DFT-PBEsol run on Co6TaGeSi (P-6), magnetic ordering: ferromagnetic finished: D(E) averaged from about 0.2 eV below to about 0.2 eV above EF = 1.106 states/eV per atom, spin polarization near the Fermi level = -26.16 %, maximum atom-resolved spin moment = 0.556 μ_B
DFT (LDA) run on Zn3S2Te (P3m1) finished: bulk elastic modulus = 71 GPa
DFT-PBEsol run on PbGe (F-43m) finished: bulk elastic modulus = 42 GPa
optB88-vdW run on Sn2CGe (R3m) finished: D(E) averaged from about 0.2 eV below to about 0.2 eV above EF = 0.193 states/eV per atom, average vF = 4.531 10⁵ m/s
DFT-PBE run on NbMoCN (Pmn21) finished: ρ_calc = 8.477 g/cc, nearest-neighbor distance averaged over all atoms = 2.172 Å
MACE-MPA-0 (machine-learned potential) run on AuCuAl4 (Cccm), +1.2% uniaxial strain parallel to [100] finished: V/N = 16 Å³ per atom
DFT-PBEsol run on MoSSe, atomically thin sheet finished: lattice parameter a = 3.202 Å, unit cell dimension b = 11.07 Å, nearest-neighbor distance averaged over all atoms = 2.430 Å, height difference Δz between the highest and lowest atoms = 3.506 Å, d_min(S–first shell) = 2.380 Å, longest center-to-vertex distance in the S coordination polyhedron = 2.394 Å
DFT-PBEsol run on NbN (Fm-3m) (remark: doubtful) finished: D(E) averaged from about 0.2 eV below to about 0.2 eV above EF = 0.449 states/eV per atom
DFT (r2SCAN) run on ZrNbNi2 (Pm) finished: D(E) averaged from about 0.2 eV below to about 0.2 eV above EF = 0.996 states/eV per atom, average vF = 1.977 10⁵ m/s
GW (G0W0 from LDA) run on fluorite CdF2 finished: calculated minimum vertical band gap = 6.377 eV; vs measured: smallest direct gap = 8.4 eV
DFT-PBEsol run on Y-123 (YBa2Cu3O7), +2% uniaxial strain parallel to [100] finished: σ_uniaxial (tensile > 0) = 2.721 GPa
hybrid DFT (HSE06) run on In3PAsSb (Imm2) finished: calculated E_gap = 0.6 eV
MACE-MPA-0 (machine-learned potential) run on Zr2Ta3C5 (C2/m) finished: V/N = 12 Å³ per atom
optB88-vdW run on InScPI (P4mm), under an applied pressure of 4.5 GPa finished: D(E) averaged from about 0.2 eV below to about 0.2 eV above EF = 0.271 states/eV per atom, average vF = 3.819 10⁵ m/s
MACE-MPA-0 (machine-learned potential) run on GaInO3 (R32) finished: V/N = 12 Å³ per atom; vs measured: GaInO3 (P63/mmc): volume = 11.42 Å³/atom (diffraction)
DFT (r2SCAN) run on Sn2FeNbO6 (Pmm2) finished: net spin moment = 0.5 μ_B/atom
CHGNet 0.3.0 (machine-learned potential) run on Cr2GeO4F2 (Pnma) (remark: not the ground state) finished: V/N = 12 Å³ per atom
MACE-MPA-0 (machine-learned potential) run on Cd3Ga2SnO8 (Cm) (remark: without LO-TO splitting) finished: highest Γ-point phonon frequency = 599 cm⁻¹
DFT (r2SCAN) run on In2NP (P3m1) finished: V/N = 20 Å³ per atom
r²SCAN+D3(BJ) run on AuCuSn2 (P-3m1), +3.6% uniaxial strain parallel to [0001] finished: D(E) averaged from about 0.2 eV below to about 0.2 eV above EF = 0.313 states/eV per atom, average vF = 11.89 10⁵ m/s
optB88-vdW run on SiGe (P63/mmc) finished: formation energy = 0.5 eV per atom
DFT-PBEsol run on FeCoPtNi (Pmmm), -1.6% uniaxial strain parallel to [001] finished: longest center-to-vertex distance in the Co coordination polyhedron = 2.564 Å
DFT-PBE run on Sr2SnTiO6 (Pmm2) finished: effective mass of electrons = 1.04 m_0
DFT-PBEsol run on β-LiAl (Fd-3m), (111)-plane biaxial strain: +1% (remark: without LO-TO splitting) finished: highest Γ-point phonon frequency = 374 cm⁻¹